Computed values

Task: estimate the SevenNet-l3i5+D3(BJ) (machine-learned potential) result for C<sub>11</sub>H<sub>7</sub>N [P2<sub>1</sub>, #4] (P = 6 GPa).
Answer: cell volume per atom 7 Å^3/atom
Experimentally, C11H7N (P21) at ambient pressure has a volume of 10.20 Å³/atom (100 K, diffraction).

Q: What does DFT (PBEsol) give for β-sodium azide?
A: The cell volume per atom is 15 Å^3/atom.

Q: What does PET-OMAD-S (machine-learned potential) give for Be1 Mg4 Se5 [I-4, #82]?
A: The cell volume per atom is 24 Å^3/atom.

Task: estimate the DFT (PBEsol) result for K2WF6 [P-62m].
Answer: cell volume per atom 13 Å^3/atom

Q: What does DFT (r2SCAN) give for Nb5 Sb1 [Cmmm, #65]?
A: The cell volume per atom is 18 Å^3/atom.

Task: estimate the DFT-LDA result for Cu1 Mg1 Ru1 Ta1 [F-43m, #216].
Answer: cell volume per atom 14 Å^3/atom

Q: What does SOGGA give for Nb1 O8 Ta2 Ti1 [C222, #21]?
A: The cell volume per atom is 12 Å^3/atom.

Q: What does SCAN+rVV10 give for Ge1 Mg1 Se2 [P4/mmm, #123]?
A: The cell volume per atom is 21 Å^3/atom.

Q: What does hybrid DFT (HSE06) give for alpha-PbO2-type germania [Pbcn, #60] ((010)-plane biaxial strain: -2%)?
A: The cell volume per atom is 9 Å^3/atom.
Experiment gives unstrained GeO2 (P42/mnm) a volume of 9.23 Å³/atom (diffraction).

Task: estimate the r2SCAN+rVV10 result for BiGaAs2 [R3m].
Answer: cell volume per atom 27 Å^3/atom

Q: What does hybrid DFT (HSE06) give for ordered CuS<sub>0.5</sub>Te<sub>0.5</sub> [I-42d, #122]?
A: The cell volume per atom is 21 Å^3/atom.

Q: What does DFT (r2SCAN) give for Ba2 Hf1 Nb1 Se6 [P4/mmm, #123]?
A: The cell volume per atom is 28 Å^3/atom.

Task: estimate the DFT (r2SCAN) result for Pt5 W1 [P4/mmm, #123] (P = 4 GPa).
Answer: cell volume per atom 15 Å^3/atom

Task: estimate the DFT (r2SCAN) result for ordered Zn<sub>0.2</sub>Hg<sub>0.8</sub>S<sub>0.8</sub>Se<sub>0.2</sub> [P1, #1] (remark: doubtful: two programs disagree under PBEsol).
Answer: cell volume per atom 25 Å^3/atom

Q: What does PET-OMat-S (machine-learned potential) give for Pu1 Rh3 [Pm-3m, #221]?
A: The cell volume per atom is 16 Å^3/atom.
Experiment gives it a volume of 16.51 Å³/atom (diffraction).

Q: What does rVV10+U give for Br6 Rb2 W1 [Fm-3m, #225]?
A: The cell volume per atom is 31 Å^3/atom.
Experimentally, it has a volume of 32.06 Å³/atom (diffraction).

Q: What does hybrid DFT (HSE06) give for Cu3 Pd5 [P4/mmm, #123]?
A: The cell volume per atom is 14 Å^3/atom.

Q: What does DFT (PBEsol) give for Zn2SeS [P-4m2]?
A: The cell volume per atom is 21 Å^3/atom.

Task: estimate the LAK result for Ca2 O4 Zr1 [I4/mmm, #139].
Answer: cell volume per atom 15 Å^3/atom

Task: estimate the hybrid DFT (HSE06) result for TiVCSi [P-3m1] (-2.4% uniaxial strain along [0001]).
Answer: cell volume per atom 12 Å^3/atom

Task: estimate the DFT (r2SCAN) result for Al3 As3 B1 Sb1 [Amm2, #38].
Answer: cell volume per atom 22 Å^3/atom

Task: estimate the DFT (r2SCAN) result for Fe6 N1 O1 [R-3, #148] (remark: doubtful).
Answer: cell volume per atom 11 Å^3/atom

Q: What does r2SCAN+rVV10 give for Al1 Cl6 Ni1 [C2/m, #12] ((100)-plane biaxial strain: +4.5%)?
A: The cell volume per atom is 23 Å^3/atom.

Q: What does PET-MAD-S 1.6 (machine-learned potential) give for In3LaAs2 [P-3m1]?
A: The cell volume per atom is 25 Å^3/atom.

Task: estimate the SevenNet-0 (machine-learned potential) result for Pb1 Sn2 Te4 Zn1 [Pmm2, #25].
Answer: cell volume per atom 32 Å^3/atom

Q: What does DFT (PBEsol) give for Cd1 Pb1 S4 Tl2 [P4<sub>2</sub>/mcm, #132]?
A: The cell volume per atom is 24 Å^3/atom.

Task: estimate the DFT (PBEsol) result for Co2NiCu2 [C2/m] (-1% uniaxial strain along [010]).
Answer: cell volume per atom 11 Å^3/atom

Q: What does DFT (r2SCAN) give for In4GaSb2As3 [Cm] (+0.5% biaxial strain in the (100) plane)?
A: The cell volume per atom is 30 Å^3/atom.

Task: estimate the PET-OMat-S (machine-learned potential) result for Bi1 Ga3 P1 Sb1 [P3m1, #156].
Answer: cell volume per atom 28 Å^3/atom

Task: estimate the PET-OMat-S (machine-learned potential) result for Pd1 Te5 [C2/m, #12] ((001)-plane biaxial strain: -1%).
Answer: cell volume per atom 29 Å^3/atom

Q: What does rVV10 give for C<sub>16</sub>H<sub>20</sub>S<sub>2</sub> [P-1, #2] (P = 1 GPa)?
A: The cell volume per atom is 9 Å^3/atom.

Task: estimate the DFT-LDA result for ordered K<sub>0.2</sub>Na<sub>0.8</sub>Cl [Immm, #71].
Answer: cell volume per atom 22 Å^3/atom